Simulation summary

| crystal | space group | case | theory | cell volume per atom [Å³/atom] | observed |
|---|---|---|---|---|---|
| Cu₂HfVO₄ | P4/mmm | at 8 GPa | SevenNet-l3i5 (machine-learned potential) | 10.2 | - |
| ScInGaN₃ | Cm | - | SevenNet-l3i5 (machine-learned potential) | 14.1 | - |
| stannic oxide | C222₁ | - | DFT (PBEsol) | 22.5 | SnO2 (P42/mnm): volume = 11.92 Å³/atom (diffraction) |
| CdInAlO4 | R3m | at 4.5 GPa | MACE-MPA-0+D3(BJ) (machine-learned potential) | 12.1 | - |
| Mg₂Pd₃O₈ | P6₃mc | - | PET-OMAD-S (machine-learned potential) | 11.1 | - |
| MnTiO₄ | Cmmm | +1.6% biaxial strain in the (100) plane | DFT-LDA | 9.7 | - |
| KBiF4 | R-3m | - | r2SCAN meta-GGA | 17.1 | - |
| Mg₆SeTe₅ | Cmmm | +0.8% biaxial strain in the (001) plane | MACE-MPA-0 (machine-learned potential) | 26.1 | - |
| zinc-blende CdTe | F-43m | +1% uniaxial strain along [111] | bond-order (force field) | 34.2 | unstrained CdTe (F-43m): volume = 34.01 Å³/atom (diffraction) |
| Hf₂ZrNbO₈ | Pmm2 | +1.5% uniaxial strain along [100] | SevenNet-l3i5 (machine-learned potential) | 11.5 | - |
| diamond-cubic germanium | - | at 8 GPa | PBE+D3(BJ) | 21.0 | Ge (Fd-3m) at ambient pressure: volume = 22.64 Å³/atom (298 K, diffraction) |
| FeCo3 | P4/mmm | - | MEAM (force field) | 11.3 | - |
| cuprous sulfide | Pn-3m | +1.5% biaxial strain in the (001) plane | MACE-MPA-0 (machine-learned potential) | 20.4 | unstrained Cu2S (P43212): volume = 15.02 Å³/atom (diffraction) |
| ordered Sc₀.₇₅In₀.₂₅N | R-3m | -1.5% uniaxial strain along [0001] | DFT (PBEsol) | 11.4 | - |
| CeNi2Si2 | I4/mmm | - | DFT (PBEsol) | 15.0 | volume = 15.60 Å³/atom (diffraction) |
| A15 Mo₃Ga | Pm-3n | - | DFT (PBEsol) | 14.8 | volume = 15.05 Å³/atom (2 K, diffraction) |